Computed values

ordered Bi2S1.5Se1.5 in C2/m, freestanding sheet, 2L / PBE+D3(BJ) / calculated band-gap energy 0.6 eV
2H-GaP(10-10) slab, film thickness 10.0 Å / PBE0@PBE / calculated band-gap energy 2.8 eV [lab value: GaP (P63mc): band gap 2.19 eV (nanostructure, film, 10 K, photoluminescence excitation)]
SnHfO4(001) slab in P2_1/c, film thickness 10.8 Å / PBE0@PBE / calculated band-gap energy 4.7 eV
zinc-blende GaAs(110) slab in F-43m, film thickness 16.3 Å / PBE+D3(BJ) / calculated band-gap energy 0.7 eV [lab value: bulk GaAs (F-43m): band gap 1.42 eV (300 K, bulk)]
ordered Al0.75In0.25N in P-43m / PBE+D2 / calculated band-gap energy 2.5 eV
MnSr2O4, film with its surfaces parallel to the (001) planes, ~12 Å thick, outermost Sr replaced by Pb / DFT-LDA / calculated band-gap energy 0.0 eV
ScYN2 in C2/m / GGA-PBEsol / calculated band-gap energy 0.0 eV
Li2Si(11-20) slab in R-3m, film thickness 8.6 Å / GGA-PBEsol / calculated band-gap energy 0.0 eV
ZrTiSeS2O3, sheet / HSEsol / calculated band-gap energy 1.4 eV
SbI3, sheet / WC / calculated band-gap energy 2.2 eV
Sc2O2Se in I4/mmm / B3LYP / calculated band-gap energy 2.5 eV
Zr2S2SeTe in Pm, sheet, 2 layers / r2SCAN+D3(BJ)-ATM / calculated band-gap energy 0.3 eV